DFT results

We ran SevenNet-0 (machine-learned potential) on NbMo2 [Fd-3m] and found that its average volume per atom is 17.4 Å³ per atom. When MgTiCu2 [Fm-3m] is calculated with PBEsol, the average volume per atom is 14.2 Å³ per atom. When ZrMoCo4 [F-43m] is calculated with r2SCAN, the average volume per atom is 12.5 Å³ per atom. When RaBe2AsP [Cmcm] is calculated with BEEF-vdW, the average volume per atom is 19.9 Å³ per atom. We ran PET-MAD-S 1.6+D3(BJ) (machine-learned potential) on TiS3 [Cmcm] and found that its average volume per atom is 18.6 Å³ per atom. Measurements on TiS3 (P21/m) find a volume of 18.12 Å³/atom (293 K, diffraction). We ran HISS on Ti6PdCd [Pm-3] and found that its average volume per atom is 16.6 Å³ per atom. When Ga2Al2P3Sb [R3m] is calculated with GFN1-xTB (tight binding), the average volume per atom is 23.0 Å³ per atom. When CaMg3Bi2N6 [P1] is calculated with PET-OMat-S (machine-learned potential), the average volume per atom is 15.8 Å³ per atom. When TiRuAl5 [P4/mmm] is calculated with SCAN, the average volume per atom is 15.9 Å³ per atom. When Mn2RuAl2Ga [I4mm] is calculated with PET-OMat-S (machine-learned potential), the average volume per atom is 13.4 Å³ per atom. We ran PET-OMat-S (machine-learned potential) on Cu2ZrSe3 [C2/m] and found that its average volume per atom is 21.5 Å³ per atom. We ran r2SCAN on NiAuIn [F-43m] and found that its average volume per atom is 18.1 Å³ per atom. When Nb3Pd2 [I4/mmm] is calculated with r2SCAN+rVV10, the average volume per atom is 16.4 Å³ per atom. When Ba3SnS4 [Pmm2] is calculated with AM05, the average volume per atom is 30.8 Å³ per atom. When MgZn2O3 [P3m1] (+1% isotropic strain within the (0001) plane) is calculated with rigid-ion Morse (force field), the average volume per atom is 11.9 Å³ per atom. When Mo4Al3 [I4/mmm] is calculated with MS0, the average volume per atom is 15.3 Å³ per atom.